Q: What does optB86b-vdW give for NdPt2 (Fd-3m)?
A: The cell volume per atom is 19.4 Å³ per atom.
Measurements on NdPt2 (Fd-3m) find a volume of 18.98 Å³/atom (diffraction).